{"formula": "LiNiO2", "sg": "P21/m", "xc": "r2SCAN+U", "formation energy [eV/atom]": -1.5, "expt.": "LiNiO2 (R-3m): formation enthalpy = -593.2 kJ/mol (powder, 298 K, high-temperature oxide melt drop solution calorimetry)"}
{"formula": "lithium aluminum vanadium nitride LiAl2VN4", "sg": "P2/m", "xc": "DFT-r2SCAN", "formation energy [eV/atom]": -1.1}
{"formula": "IrZnIn2 intermetallic", "sg": "P4_2/mnm", "xc": "DFT-r2SCAN", "formation energy [eV/atom]": -0.3}
{"formula": "Ga4As3P", "sg": "P-43m", "xc": "DFT-HSE06", "formation energy [eV/atom]": -0.5}
{"formula": "Co5Pt intermetallic", "sg": "Cmmm", "xc": "DFT-r2SCAN", "formation energy [eV/atom]": 0.0}
{"formula": "Nb3Mo2ReAl2 intermetallic", "sg": "C2", "xc": "DFT-r2SCAN", "formation energy [eV/atom]": -0.3}
{"formula": "KNa3Mg2Si2S8", "sg": "P222", "xc": "r2SCAN+rVV10", "formation energy [eV/atom]": -1.3}
{"formula": "sodium nickel telluride Na2NiTe2", "sg": "Immm", "case": "spin-unpolarized", "xc": "r2SCAN+rVV10", "formation energy [eV/atom]": -0.6}